First-principles data

PBEsol predicts that CoCdF₄ [Cmmm] (spins alternating (010) planes) has a volume of 13.3 Å³ per atom.

MACE-MPA-0 (machine-learned potential) gives Al₂LuLaO₆ [P3̄m1] (+2.25% biaxial strain in the (11-20) plane) a volume of 12.7 Å³ per atom.

r2SCAN gives HgMgF₃ [Pm3̄m] a volume of 12.7 Å³ per atom.

SevenNet-l3i5 (machine-learned potential) predicts that SnGeSeTe [Amm2] has a volume of 28.2 Å³ per atom.

PBEsol predicts that Sn₂CdZnO₆ [R3] has a volume of 12.1 Å³ per atom.

PET-OMat-S (machine-learned potential) predicts that Sn₄GeS₃Te₂ [R3m] has a volume of 27.2 Å³ per atom.

PBEsol predicts that SnCdZn₃Ag₃ [Pmm2] (-0.8% biaxial strain in the (100) plane) has a volume of 17.8 Å³ per atom.

SevenNet-0 (machine-learned potential) gives Mn3SeTe2 [Imm2] a volume of 30.1 Å³ per atom.

PBE gives PdCo₃Si₈ [Cmmm] (at 4 GPa) a volume of 13.2 Å³ per atom.

PBE+D3(BJ) predicts that Ti₂NbSe₆ [C2/m] has a volume of 20.6 Å³ per atom.

r²SCAN+D3(BJ) gives fcc Ca [Fm-3m] a volume of 42.4 Å³ per atom. In experiments on it, the volume is 43.63 Å³/atom (299 K, diffraction).

PBEsol gives Re3B [Cmcm] (-1.5% biaxial strain in the (001) plane) a volume of 12.1 Å³ per atom. As measured, unstrained Re3B (Cmcm) has a volume of 12.21 Å³/atom (diffraction).

r²SCAN+rVV10 gives GeSc2Se2Te2 [R-3m] (at 4 GPa) a volume of 25.7 Å³ per atom.

PBEsol predicts that ScYN₂ [P3m1] (+1% biaxial strain in the (0001) plane) has a volume of 12.9 Å³ per atom.

r2SCAN predicts that SnGeSi₂O₈ [Immm] (+1% uniaxial strain along [100]) has a volume of 9.3 Å³ per atom.

PBEsol predicts that FeScLa₂O₆ [R3̄] has a volume of 11.8 Å³ per atom.

PBE+U predicts that AlCoKF₆ [Imma] has a volume of 14.5 Å³ per atom.

PBEsol predicts that MoReO₆ [P4/mmm] (-1% biaxial strain in the (001) plane) has a volume of 13.2 Å³ per atom.

PET-OMat-S (machine-learned potential) predicts that Ag₃Co [Pmm2] (+1.5% uniaxial strain along [100]) has a volume of 16.3 Å³ per atom.

PBE predicts that Y₂O₃ [R3̄m] has a volume of 26.4 Å³ per atom. As measured, Y2O3 (Ia-3) has a volume of 15.07 Å³/atom (298 K, diffraction).

PBEsol predicts that Sn₂GeSiO₈ [P2/m] (+1.5% biaxial strain in the (001) plane) has a volume of 10.5 Å³ per atom.

PET-OMAD-S (machine-learned potential) predicts that MoTiNa₂O₆ [R3] has a volume of 11.3 Å³ per atom.

r²SCAN+D3(BJ) gives Se [Pmma] a volume of 23.7 Å³ per atom. Experiment gives Se (P21/c) a volume of 28.47 Å³/atom (173 K, diffraction).

LDA gives GaP (+2% biaxial strain in the (110) plane) a volume of 20.3 Å³ per atom. Measurements on unstrained GaP (F-43m) find a volume of 20.24 Å³/atom (diffraction).